Simulation summary

With MACE-MPA-0 (machine-learned potential), we obtain for Ti2TaC2Si (P6_3mc) (+1.5% biaxial strain in the (0001) plane) an energy relative to the unstrained cell of 6.342 meV/atom and a mean in-plane stress, positive in tension of 5.400 GPa.

With GGA-PBEsol, we obtain for 15R-ZnS (R3m) (at 3 GPa) a volume of 18.6 Å³/atom. In the lab, ZnS (15-layer polytype, R3m) at ambient pressure shows a volume of 19.85 Å³/atom (diffraction).

With PET-MAD-S 1.6 (machine-learned potential), we obtain for Cu4CdZnSn2S8 (P-42m) (+1% biaxial strain in the (001) plane) a volume of 20.7 Å³/atom.

Calculations on zincblende GaAs (-0.8% biaxial strain in the (001) plane) with HSE06@PBE yield a calculated band gap of 0.91 eV. As measured, unstrained GaAs (zincblende, F-43m) has a band gap of 1.43 eV.

With MACE-MPA-0 (machine-learned potential), we obtain for CaY2CrO6 (R-3) a lowest optical phonon at the zone centre (negative if imaginary) of 131.7 cm⁻¹.

Calculations on MgCdGeSiO6 (R3) (-3% biaxial strain in the (0001) plane) with PET-MAD-S 1.6 (machine-learned potential) yield an energy relative to the unstrained cell of 28.83 meV/atom and a mean in-plane stress, positive in tension of -15.86 GPa.

Calculations on La4CuAlO8 (C2/m) with GGA-PBEsol yield a formation energy of -3.03 eV/atom.

With GGA-PBE, we obtain for a two-dimensional (2D) nanosheet of SnSTe (on the lattice of MoSTe) a mean distance to the nearest neighbour of 2.811 Å, a height between the outermost atoms of 4.750 Å and a mean distance from the Sn site to its 6 nearest neighbours of 2.950 Å.

Calculations on TaNbN2 (P-6) with GGA-PBE (remark: doubtful: it includes the strain energy of another functional's geometry) yield a formation energy of -1.10 eV/atom.

Calculations on Mo10Ge3Si3 (Fmm2) with MACE-MPA-0 (machine-learned potential) yield a bulk modulus of 240 GPa.

With GGA-PBE, we obtain for HfZr2TiS8 (P-4m2) a density of 4.574 g/cm³, a mean distance to the nearest neighbour of 2.517 Å, a lattice constant a of 4.360 Å, a lattice constant c of 12.70 Å and a mean distance from the S site to its 2 nearest neighbours of 2.517 Å.

Calculations on NaAlSi (P4/nmm) (+0.75% biaxial strain in the (001) plane) with PET-OMat-S (machine-learned potential) yield a volume of 21.2 Å³/atom. As measured, unstrained NaAlSi (P4/nmm) has a volume of 21.03 Å³/atom (diffraction).